{"formula": "LiLuCl4", "sg": "I41/a", "case": "+2.4% biaxial strain in the (100) plane", "xc": "r²SCAN", "c lattice constant [angstrom]": 13.26, "ρ [g/cc]": 4.006, "avg. NN distance r_NN [angstrom]": 2.426, "minimum first-shell coordination distance d_min of Li [angstrom]": 2.373, "longest Li bond length in the first coordination shell [angstrom]": 2.392, "(100) out-of-plane strain [%]": -1.933}
{"formula": "Zn3HgSe2Te2", "sg": "Amm2", "case": "using the Cd3HgSe2Te2 cell parameters", "xc": "HSE06", "theoretical minimum vertical band gap [eV]": 0.765, "median photon energy of the optical transitions [eV]": 4.456}
{"formula": "Mn3Si", "sg": "Fm-3m", "xc": "LDA", "magnetization M [μB per atom]": 0.34}
{"formula": "PuOs2Ge2", "sg": "I4/mmm", "xc": "PBEsol+SOC", "theoretical E_g [eV]": 0.00}
{"formula": "CaN6", "sg": "P2_1/m", "xc": "HSE06", "theoretical minimum vertical band gap [eV]": 4.724}
{"formula": "BaNiSi", "sg": "P2_13", "xc": "LDA", "electronic density of states near the Fermi level (within about 0.4 eV) [states/eV per atom]": 0.397}
{"formula": "MoFeGaC", "sg": "P-3m1", "xc": "r2SCAN+SOC", "magnetization M [μB per atom]": 0.35}
{"formula": "HfTaAl", "sg": "P63/mmc", "xc": "TPSS", "enthalpy of formation [eV/atom]": -0.25}
{"formula": "CoNb6", "sg": "I4/mmm", "xc": "PBEsol", "volume per atom [Å3/atom]": 16.4}
{"formula": "SrPd2Si2", "sg": "P4/nmm", "xc": "PBEsol", "electronic density of states near the Fermi level (within about 0.2 eV) [states/eV per atom]": 0.456}
{"formula": "GeBiSbTe4", "case": "nanosheet", "xc": "HSE06", "theoretical E_g [eV]": 0.65}
{"formula": "LaHfSbO6", "sg": "P312", "xc": "LDA", "enthalpy of formation [eV/atom]": -3.04}
{"formula": "Al5N3As2", "sg": "C2", "xc": "r²SCAN", "bulk modulus K [GPa]": 135}
{"formula": "Mn2PtPdNi2", "sg": "P4/mmm", "case": "at 4 GPa", "xc": "PBEsol", "electronic density of states near the Fermi level (within about 0.2 eV) [states/eV per atom]": 1.087, "near-E_F spin polarization [%]": -13.28, "maximum local spin moment [μ_B]": 3.513, "μ_orb of the most magnetic element [μ_B]": 0.006}
{"formula": "SrAu2S2", "sg": "P-3m1", "xc": "PBEsol", "volume per atom [Å3/atom]": 22.0}
{"formula": "TiNbW2Al12", "sg": "Pmmm", "case": "+1% uniaxial strain along [100]", "xc": "HSE03", "theoretical E_g [eV]": 0.00}
{"formula": "Pd6Ge2Si", "sg": "P-62m", "xc": "PET-OMat-S (machine-learned potential)", "bulk modulus K [GPa]": 155}
{"formula": "gamma-GaSe", "xc": "HSE06+D3", "volume per atom [Å3/atom]": 25.0, "measured": "GaSe (P63/mmc): volume = 24.13 Å³/atom (diffraction)"}
{"formula": "CP2OSe2", "sg": "P2_12_12_1", "xc": "HSE06+D3(BJ)", "theoretical E_g [eV]": 1.42}
{"formula": "MgIn2Se2S2", "sg": "C2", "xc": "MACE-MPA-0+D3(BJ) (machine-learned potential)", "volume per atom [Å3/atom]": 26.4}
{"formula": "Mn2Ga2AlIn", "sg": "Pmm2", "case": "Pmm2 order with 100% unlike pairs", "xc": "PBEsol+DMFT", "theoretical E_g [eV]": 0.00}
{"formula": "Cd3Sn3S4Se2", "sg": "C2/m", "xc": "PET-MAD-S 1.6 (machine-learned potential)", "lowest zone-centre optic mode frequency (negative when imaginary) [cm⁻¹]": 23.69}
{"formula": "Tl4HClBr2", "sg": "P2/m", "xc": "PET-OMAD-S (machine-learned potential)", "lowest zone-centre optic mode frequency (negative when imaginary) [cm⁻¹]": -173.0}
{"formula": "H4FeO2Br2", "sg": "C2/m", "xc": "HSE06", "maximum local spin moment [μ_B]": 3.645}